Computed values

When Ba<sub>2</sub>FeN<sub>3</sub> (Cmce, no. 64) is calculated with r2SCAN (remark: the magnetic order is undecided), the maximum local magnetic moment is 2.07 μ_B, the saturation magnetisation μ_0M_s is 0.32 T, the magnitude of the spin polarization at the Fermi level is 28 % and the energy by which FM order is favored over the best competing order is 0.0 meV per magnetic atom.
When Cu<sub>3</sub>Mn<sub>4</sub>ZrO<sub>12</sub> (Im-3, no. 204) is calculated with r2SCAN, the magnetic moment is 0.55 μB/atom.
We ran r²SCAN+rVV10 on CsClO<sub>4</sub>·H<sub>2</sub>O (C2, no. 5) and found that its calculated band gap is 6.44 eV.
We ran r2SCAN on ZnIn3SnN5 (Cm) and found that its calculated band gap is 0.00 eV.
We ran r²SCAN+rVV10 on GdBiCuO4 (I4mm) and found that its V/N is 13.3 Å³/atom.
We ran r2SCAN on Ag2HgCl4 (P21/m) and found that its magnetic moment is 0.00 μB/atom.
We ran r2SCAN on (CNCl)(CCl<sub>4</sub>) (P2<sub>1</sub>/m, no. 11) and found that its V/N is 27.3 Å³/atom.
When Cs3CoFeO5 (Pm) is calculated with r²SCAN+U, the maximum local magnetic moment is 3.50 μ_B, the saturation magnetisation μ_0M_s is 0.00 T and the energy by which FM order is favored over the best competing order is -368 meV per magnetic atom.
When CaPd<sub>2</sub>Si (R-3m, no. 166) is calculated with r2SCAN, the V/N is 19.4 Å³/atom.
When Al<sub>3</sub>B<sub>2</sub>P<sub>5</sub>O<sub>20</sub> (C2, no. 5) is calculated with DD-r²SCANH, the DD-r²SCANH E<sub>g</sub>(min. direct) − E<sub>g</sub>(fundamental) is 0.02 eV.
When Re<sub>2</sub>OBr<sub>4</sub>Cl<sub>2</sub> (C2/m, no. 12) is calculated with r²SCAN+rVV10, the ΔH<sub>f</sub> is -0.67 eV per atom.
When Cs<sub>4</sub>CrP<sub>2</sub>I<sub>2</sub> (P2/m, no. 10) is calculated with r²SCAN+rVV10, the calculated band gap is 0.43 eV.
As measured, CsFeO2 (Pbca) has an ordered moment of 3.9 μB (for Fe, neutron powder diffraction). When CsFeO<sub>2</sub> (Immm, no. 71) is calculated with r²SCAN+U, the maximum local magnetic moment is 3.61 μ_B, the saturation magnetisation μ_0M_s is 0.00 T and the energy by which FM order is favored over the best competing order is -206 meV per magnetic atom.
We ran PBE on Rb2Mn6Se7 (C2/m) and found that its ΔH<sub>f</sub> is -0.69 eV per atom.
We ran r2SCAN on MnB<sub>2</sub>S<sub>4</sub> (I-4, no. 82) and found that its maximum local magnetic moment is 4.23 μ_B, its saturation magnetisation μ_0M_s is 0.00 T and its energy by which FM order is favored over the best competing order is -38 meV per magnetic atom.
When InSe (indium monoselenide) (C2/m, no. 12) is calculated with vdW-DF3-opt2, the V/N is 31.5 Å³/atom.